Computed values

* BiPdS in P2_13: r²SCAN+rVV10 formation energy -0.4 eV/atom
* Sr3Ga2O6 in R-3m: r2SCAN formation energy -2.6 eV/atom
* ScPtCu2 in P4/mmm: r2SCAN formation energy -0.5 eV/atom
* FeAs2O6 in P-31m: r²SCAN+U formation energy -1.5 eV/atom
* MgBe2Te3 in Cmc21: r2SCAN formation energy -0.6 eV/atom
* m = 4 monophosphate tungsten bronze W2O4(PO4): r²SCAN+rVV10 formation energy -2.4 eV/atom
* Sc11Mg9Ni4 in Cmmm: r2SCAN formation energy -0.2 eV/atom
* CaAg6Si2 in P4/mmm: r2SCAN formation energy -0.1 eV/atom
* Zr2BeAs in P2_1/m: r2SCAN formation energy -0.9 eV/atom
* Co4Ga3Ge in R3: r2SCAN formation energy -0.1 eV/atom
* ordered Sn0.5Ge0.5S in Pmc2_1: optB86b-vdW formation energy -0.4 eV/atom
* hemimorphite (Zn4Si2O7(OH)2·H2O): r2SCAN formation energy -1.9 eV/atom; vs expt.: formation enthalpy = -3865 kJ/mol for Zn4Si2H4O10 (298.15 K, melt solution calorimetry)
* BaOsGa3 in Pm-3m: r2SCAN formation energy -0.5 eV/atom
* La23AgAl72 in P-6m2: PBEsol formation energy -0.4 eV/atom
* HfRh3 in Pm-3m: r2SCAN formation energy -0.8 eV/atom
* Au5ZnGa in Cm: r2SCAN formation energy -0.1 eV/atom
* ZnBe3Te4 in I-42m: r2SCAN formation energy -0.5 eV/atom
* Ga2AlAsTe3 in Cc: HSE06 formation energy -0.5 eV/atom
* Sc4Te2Se in R-3m: PBEsol formation energy -1.1 eV/atom
* Y2Mo3Si4 in P2_1/c: r2SCAN formation energy -0.7 eV/atom
* AgCuAl2O4 in P-6m2: r²SCAN+rVV10 formation energy -2.3 eV/atom
* CaCeReH6 in F-43m: r2SCAN formation energy -0.6 eV/atom
* FeGa35N36 in P3m1: r2SCAN formation energy -0.6 eV/atom
* ordered CuIn0.125Ga0.875O2 in P1: r2SCAN formation energy -1.3 eV/atom
* Ca7Mg4VO12 in P3m1: PBE0 formation energy -2.8 eV/atom
* Ba3Ag2S4 in C2/m: r2SCAN formation energy -1.7 eV/atom
* ScAg2 in I4/mmm: r²SCAN+rVV10 formation energy -0.3 eV/atom
* Y5AsTe4 in I4/mmm: r²SCAN+rVV10 formation energy -1.6 eV/atom
* Zn2VO4 in Imma: r2SCAN formation energy -2.0 eV/atom
* Sr2Ag6In in P-3m1: PBEsol formation energy -0.2 eV/atom
* Ni3Pt2 in Cmmm: r2SCAN formation energy -0.1 eV/atom
* RbAg2In3 in Cmcm: r2SCAN formation energy -0.1 eV/atom